DFT results

1. CdHg5S5Se [P3m1]: vdW-DF3-opt2 atomic volume 26.8 A^3/atom
2. IrNb5 [Cmmm, orthorhombic]: MACE-MPA-0 (machine-learned potential) atomic volume 17.4 A^3/atom
3. BaFe4InO7 [F-43m]: MACE-MPA-0 (machine-learned potential) (remark: not the ground state) atomic volume 14.6 A^3/atom
4. AuCo2Sn2 [Pmma]: PET-OMat-S (machine-learned potential) atomic volume 16.8 A^3/atom
5. InMg2MoO6 [R3, rhombohedral], (0001)-plane biaxial strain: +2%: MS1 atomic volume 11.5 A^3/atom
6. C2Sc3 [R-3m, rhombohedral]: DFT-r2SCAN atomic volume 16.9 A^3/atom
7. AuBaP [P-6m2, hexagonal], ε_[0001] = +1.5%, uniaxial: SevenNet-0 (machine-learned potential) atomic volume 26.7 A^3/atom
8. Ca3GeSe4 [P4/mmm]: DFT-PBEsol atomic volume 24.5 A^3/atom
9. PuRu2Si2 [Fmmm, orthorhombic], (001)-plane biaxial strain: +1.2%: DFT-PBEsol (remark: not the ground state) atomic volume 16.4 A^3/atom
10. Ni3Pb4Pt2 [P3m1, trigonal], (0001)-plane biaxial strain: -0.75%: DFT-PBEsol atomic volume 18.5 A^3/atom
11. Ni4Si4TiZr2 [Imm2, orthorhombic]: DFT-r2SCAN atomic volume 13.7 A^3/atom
12. Hf2NiSi2 [C2/m, monoclinic], (001)-plane biaxial strain: -1.2%: PET-OMat-S (machine-learned potential) atomic volume 15.4 A^3/atom
13. Pt2GeSn [Amm2]: DFT-r2SCAN atomic volume 18.8 A^3/atom
14. C6H5FN2 [P-1, triclinic], under an applied pressure of 4 GPa: PET-OMAD-S+D3(BJ) (machine-learned potential) atomic volume 8.1 A^3/atom
15. Pd5ReSn [P4/mmm, tetragonal]: PET-OMat-S (machine-learned potential) atomic volume 17.0 A^3/atom
16. BeMg3SeTe3 [Amm2, orthorhombic]: DFT-PBEsol atomic volume 28.6 A^3/atom
17. Ga4AlP5 [R3m]: GFN1-xTB (tight binding) atomic volume 22.3 A^3/atom
18. Cu2MgN4W [I-42m, tetragonal], ε_[100] = +3%, uniaxial: PET-MAD-S 1.6 (machine-learned potential) atomic volume 11.8 A^3/atom
19. Ag5Al2 [P-1]: DFT-r2SCAN atomic volume 16.6 A^3/atom
20. manganese aluminum (MnAl) [Pm-3m, cubic], (001)-plane biaxial strain: +2.4%: DFT-r2SCAN (remark: doubtful) atomic volume 14.1 A^3/atom
21. CoFeZr4 [I422, tetragonal]: DFT-r2SCAN atomic volume 18.5 A^3/atom
22. AgCu2PbSe4 [I-42m, tetragonal]: DFT-PBEsol atomic volume 24.0 A^3/atom
23. Ge3Si [Imm2, orthorhombic]: GFN1-xTB (tight binding) atomic volume 23.7 A^3/atom
24. rock salt tantalum carbide, (001)-plane biaxial strain: +0.8%: MACE-MPA-0 (machine-learned potential) atomic volume 11.3 A^3/atom; vs measured: unstrained TaC (Fm-3m): volume 11.04 Å³/atom (diffraction)